Calculated properties

## In2Al5 [C2/m, No. 12]
PW91 results
DOS near E_F (about ±0.2 eV): 0.396 states/eV per atom

## C40 VSi2 [P6222], +1% biaxial strain in the (0001) plane
DFT-PBEsol results
unit-cell parameter a: 4.571 Å
lattice constant c: 6.299 Å
density ρ: 4.681 g/cm³
⟨d_NN⟩: 2.472 Å
shortest V–neighbor distance in the first coordination shell: 2.488 Å
first-shell V bond distance (max.): 2.668 Å
measured: unstrained VSi2 (CrSi2 type, P6222): density 4.71 g/cm³ (X-ray); unstrained VSi2 (hexagonal, CrSi2 type, P6222): a = 4.562, c = 6.359 Å

## tetragonal tungstic oxide [P4/ncc, No. 130]
DFT-PBE results
lowest optical-branch frequency at the BZ center (negative for an imaginary mode): -150.4 cm^-1

## SnNbMoSe6 [P3m1, No. 156], P = 2 GPa
SCAN results
DOS near E_F (about ±0.2 eV): 0.379 states/eV per atom

## InAlO3 [R32, No. 155], +2.25% strain applied along the [0001] axis
DFT (LDA) results
elastic strain energy: 4.009 meV atom⁻¹
σ (uniaxial, tension positive): 5.595 GPa

## Pb2SSe [R-3m, No. 166]
GW (G0W0@PBE) results
calculated bandgap: 0.8 eV
measured: PbS0.5Se0.5 (alloy, Fm-3m): band gap 0.33 eV (300 K)

## barium ditelluride (BaTe2) [I4/mcm, No. 140], biaxially strained by -1% in the (001) plane
DFT-PBEsol results
elastic strain energy: 1.527 meV atom⁻¹
mean in-plane stress σ_∥ (positive = tensile): -0.641 GPa

## rock-salt lead monoselenide, uniaxial [110] strain of +1.6%, laterally clamped
GFN1-xTB (tight binding) results
elastic strain energy: 3.309 meV atom⁻¹
σ (uniaxial, tension positive): 2.513 GPa

## MnI2 [P4/mmm]
PBE+D3(BJ) results
remark: not the ground state
atomic volume: 42 A^3/atom

## CuSnO3 [R-3]
DFT-PBE results
remark: not the ground state
DOS near E_F (about ±0.2 eV): 0.870 states/eV per atom
maximum local spin moment: 0.579 μ_B

## Mo3ReS6Se2 [Cm, No. 8], biaxially strained by -0.75% in the (100) plane
GFN1-xTB (tight binding) results
DOS near E_F (about ±0.4 eV): 0.240 states/eV per atom

## hafnium titanate (HfTiO4) [I-4m2, No. 119], biaxially strained by +0.5% in the (110) plane
DFT (LDA) results
unit-cell parameter a: 3.852 Å
lattice constant c: 10.01 Å
density ρ: 6.489 g/cm³
⟨d_NN⟩: 1.966 Å
shortest Ti–neighbor distance in the first coordination shell: 1.956 Å
first-shell Ti bond distance (max.): 1.962 Å
measured: unstrained HfTiO4 (Pbcn): density 7.21 g/cm³

## BiSbTe3, sheet
DFT (LDA) results
electron affinity (EA): 4.5 eV

## GeSi2O6 [C222, No. 21], P = 3 GPa
DFT-PBE results
unit-cell parameter a: 5.159 Å
lattice constant b: 9.011 Å
lattice constant c: 5.700 Å
density ρ: 2.817 g/cm³
⟨d_NN⟩: 1.639 Å
shortest Si–neighbor distance in the first coordination shell: 1.621 Å

## ScAgBr4 [P2/m], -2.4% uniaxial strain along [001]
PBE+D3(BJ) results
hole effective mass (harmonic mean over directions): 1.030 m_e
elastic strain energy: 1.459 meV atom⁻¹
σ (uniaxial, tension positive): -0.658 GPa

## Li3AlH6 [R-3], +3% uniaxial strain along [0001], other dimensions held
HSE06@PBE results
calculated bandgap: 4.5 eV

## Ba5CoCr4O14 [P-3m1, No. 164]
DFT-r2SCAN results
maximum local spin moment: 2.720 μ_B

## ThSi [Pm-3m]
DFT-PBEsol results
calculated bandgap: 0.0 eV

## Li3Fe3PtO8 [R-3m, No. 166]
DFT-PBEsol results
remark: not the ground state
magnetic moment: 1.0 μ_B/atom

## HfZrN2 [P4/mmm], +1.6% biaxial strain in the (001) plane
DFT-r2SCAN results
remark: without LO-TO splitting
highest phonon wavenumber at q = 0 (without LO–TO splitting): 530 cm^-1

## Mn2CoNiGe2 [P-6m2]
rev-vdW-DF2 results
magnetic moment: 0.9 μ_B/atom

## magnesium metagermanate (MgGeO3) [R32, No. 155], biaxially strained by +1.2% in the (0001) plane
rigid-ion Morse (force field) results
elastic strain energy: 3.479 meV atom⁻¹
mean in-plane stress σ_∥ (positive = tensile): 4.642 GPa

## Pb3S2Se [P-3m1, No. 164]
PET-OMat-S (machine-learned potential) results
formation energy per atom: -0.6 eV per atom

## RhCu2 [P-3m1, No. 164]
LAK results
remark: doubtful
average Fermi velocity: 4.057 10⁵ m/s

## V6FeAu [Pm-3, No. 200], +2.4% [110]/[001] shear strain
DFT-PBEsol results
DOS near E_F (about ±0.2 eV): 1.003 states/eV per atom
elastic strain energy: 1.950 meV atom⁻¹
stress in shear: 1.986 GPa

## GeTiO3 [Pm-3m, No. 221]
revPBE results
atomic volume: 12 A^3/atom

## Ta3PtSi4 [Pm, No. 6]
DFT-PBEsol results
mean bond length between the Ta site and its 7 nearest neighbours: 2.698 Å

## TiCoSi [P-62m, No. 189], uniaxial [0001] strain of +1.5%, laterally clamped
DFT (LDA) results
DOS near E_F (about ±0.2 eV): 0.714 states/eV per atom

## HfVO4 [Pmc2_1, No. 26], +1% strain applied along the [001] axis
DFT-PBEsol results
remark: doubtful: it includes the strain energy of another functional's geometry
elastic strain energy: -0.391 meV atom⁻¹

## W3MoTe8 [Pm, No. 6], +1.5% strain applied along the [001] axis
LDA+SOC results
DOS near E_F (about ±0.4 eV): 0.324 states/eV per atom

## WHf2MoS5Se3 [Pm]
r2SCAN+D3(BJ) results
calculated bandgap: 0.0 eV

## WSSe, sheet
PW91 results
calculated bandgap: 1.8 eV